## KInSe (space group Cmcm), at the lattice parameters of KAuSe
OFR2 results
DOS within ~0.2 eV of E_F: 0.395 states/eV per atom

## BaRhCl6 (space group R-3m)
PBEsol results
DOS within ~0.2 eV of E_F: 0.802 states/eV per atom
spin polarisation of the electronic states near the Fermi level: -26.27 %
maximum local spin moment: 0.335 μ_B

## IrO2 (space group P42/mnm), +2% uniaxial deformation along [100]
revTPSS results
DOS within ~0.2 eV of E_F: 0.504 states/eV per atom
strain energy per atom: 1.096 meV per atom
uniaxial tensile stress (negative in compression): 1.745 GPa

## HfTiGe (space group I4/mmm)
r2SCAN results
DOS within ~0.2 eV of E_F: 0.842 states/eV per atom

## SrIrGe2 (space group R-3m)
HSE06 results
DOS within ~0.2 eV of E_F: 0.508 states/eV per atom
⟨v_F⟩: 4.925 10⁵ m/s

## full-Heusler NbNi2Sn
r2SCAN results
DOS within ~0.2 eV of E_F: 0.512 states/eV per atom
⟨v_F⟩: 4.267 10⁵ m/s
free-carrier plasma energy averaged over all directions: 4.446 eV
product of resistivity and electron mean free path, averaged over directions: 11.85 10⁻¹⁶ Ω m²

## TaB (space group Cmcm), biaxially strained by +1.6% in the (001) plane, cell otherwise fixed
rSCAN results
DOS within ~0.2 eV of E_F: 0.216 states/eV per atom
⟨v_F⟩: 6.463 10⁵ m/s

## In4AlAs3Sb2 (space group R3m), +1.5% biaxial strain in the (0001) plane
TM results
DOS within ~0.2 eV of E_F: 0.038 states/eV per atom

## Ir5Ni (space group P4/mmm), (110) biaxial strain, ε = -1%
BEEF-vdW results
DOS within ~0.2 eV of E_F: 1.109 states/eV per atom
strain energy per atom: 4.850 meV per atom
half-trace of the in-plane stress tensor (compression negative): -5.479 GPa

## antiperovskite Mn4N (space group Pm-3m), +0.5% uniaxial strain along [001]
r²SCAN+rVV10 results
DOS within ~0.2 eV of E_F: 0.854 states/eV per atom
spin polarisation of the electronic states near the Fermi level: -63.44 %
maximum local spin moment: 3.891 μ_B
strain energy per atom: 0.110 meV per atom
uniaxial tensile stress (negative in compression): 0.555 GPa
measured: unstrained Mn4N (perovskite type, Pm-3m): ordered moment = 0.9 μB (for Mn, Mn(f) site, antiparallel to Mn(e))

## fcc Pt, (111) biaxial strain, ε = +2.25%
r2SCAN results
DOS within ~0.2 eV of E_F: 1.649 states/eV per atom
⟨v_F⟩: 4.416 10⁵ m/s
free-carrier plasma energy averaged over all directions: 8.897 eV
Drude plasma frequency for light polarized in the basal plane: 8.511 eV
Drude plasma energy ħω_p along the c axis: 9.621 eV
product of resistivity and electron mean free path, averaged over directions: 3.739 10⁻¹⁶ Ω m²
measured: unstrained Pt (Fm-3m): plasma energy = 5.15 eV (Drude fit by eye to infrared optical constants), plasma energy = 6.6 eV (300 K, infrared Drude fit), plasma energy = 5.1 eV

## LaPdSi (space group I41md), under uniaxial strain of +2.25% in the [110] direction, other dimensions fixed
r²SCAN+SOC results
DOS within ~0.2 eV of E_F: 0.587 states/eV per atom
strain energy per atom: 4.590 meV per atom
uniaxial tensile stress (negative in compression): 2.880 GPa

## ordered KGaS1.5Te0.5 (space group P3m1), under an applied pressure of 1 GPa
r²SCAN+D3(BJ) results
DOS within ~0.2 eV of E_F: 0.481 states/eV per atom

## B2 VRu, (110) biaxial strain, ε = +1.5%
rev-vdW-DF2 results
DOS within ~0.2 eV of E_F: 1.744 states/eV per atom
⟨v_F⟩: 2.846 10⁵ m/s
strain energy per atom: 6.878 meV per atom
half-trace of the in-plane stress tensor (compression negative): 5.353 GPa

## LaPt2CuSi2 (space group P-3m1)
HSE06 results
DOS within ~0.2 eV of E_F: 0.393 states/eV per atom

## Ta3TiN2 (space group P3m1)
optPBE-vdW results
DOS within ~0.2 eV of E_F: 0.443 states/eV per atom

## PdPt2Al3 (space group P4/mmm), at the lattice parameters of PdNi2Al3
r²SCAN+rVV10 results
DOS within ~0.2 eV of E_F: 0.279 states/eV per atom

## CaNiCuSi2 (space group I-4m2)
LDA results
DOS within ~0.2 eV of E_F: 0.487 states/eV per atom

## TiSe2 (space group P63mc), (0001) biaxial strain, ε = +0.8%
rVV10 results
DOS within ~0.2 eV of E_F: 0.363 states/eV per atom
strain energy per atom: 1.076 meV per atom
half-trace of the in-plane stress tensor (compression negative): 0.990 GPa

## Hg2Ag3 (space group C2/m), at the lattice parameters of Au2Ag3
r²SCAN+D3(BJ)+SOC results
DOS within ~0.2 eV of E_F: 0.250 states/eV per atom

## BaLaNi2Bi2 (space group P-3m1)
optPBE-vdW results
DOS within ~0.2 eV of E_F: 0.886 states/eV per atom

## Ta3Rh5 (space group Cmmm), (001) biaxial strain, ε = -0.8%
PBEsol results
DOS within ~0.2 eV of E_F: 0.833 states/eV per atom
strain energy per atom: 1.750 meV per atom
half-trace of the in-plane stress tensor (compression negative): -2.455 GPa

## AgBrCl (space group P21/m)
LDA results
remark: doubtful: it relaxed to a cell whose proportions differ from the given one's by over 8%
DOS within ~0.2 eV of E_F: 0.849 states/eV per atom

## ordered NiTe0.25S0.75 (space group Pm), +1.5% uniaxial deformation along [100]
r²SCAN+rVV10 results
DOS within ~0.2 eV of E_F: 0.703 states/eV per atom
strain energy per atom: 1.131 meV per atom
uniaxial tensile stress (negative in compression): 1.299 GPa

## theta-TaN (space group P-6m2)
MS-B86bl results
DOS within ~0.2 eV of E_F: 0.032 states/eV per atom

## TaW3Mo4 (space group Pmmm), on the lattice of TaNb3Mo4
HSE06 results
DOS within ~0.2 eV of E_F: 0.419 states/eV per atom

## SrAg2Au (space group R3m)
AM05 results
DOS within ~0.2 eV of E_F: 0.339 states/eV per atom
⟨v_F⟩: 7.904 10⁵ m/s

## TiNb2Ga (space group P4/mmm)
r2SCAN results
DOS within ~0.2 eV of E_F: 0.940 states/eV per atom
free-carrier plasma energy averaged over all directions: 4.694 eV
Drude plasma frequency for light polarized in the basal plane: 5.141 eV
Drude plasma energy ħω_p along the c axis: 3.642 eV
product of resistivity and electron mean free path, averaged over directions: 9.181 10⁻¹⁶ Ω m²
in-plane ρλ product: 7.864 10⁻¹⁶ Ω m²

## CuAl3 (space group Pm-3m), at the lattice parameters of TiAl3
r²SCAN+rVV10 results
DOS within ~0.2 eV of E_F: 0.346 states/eV per atom
⟨v_F⟩: 12.64 10⁵ m/s
free-carrier plasma energy averaged over all directions: 10.59 eV
product of resistivity and electron mean free path, averaged over directions: 6.230 10⁻¹⁶ Ω m²

## Ta2Si (space group I4/mcm), (110) biaxial strain, ε = -2.4%
PBEsol results
DOS within ~0.2 eV of E_F: 0.536 states/eV per atom
strain energy per atom: 25.83 meV per atom
half-trace of the in-plane stress tensor (compression negative): -11.43 GPa

## AgNi4Zn5 (space group P4/mmm)
LAK results
DOS within ~0.2 eV of E_F: 0.326 states/eV per atom

## W3Rh5 (space group Amm2), at 3 GPa
optB88-vdW results
DOS within ~0.2 eV of E_F: 0.790 states/eV per atom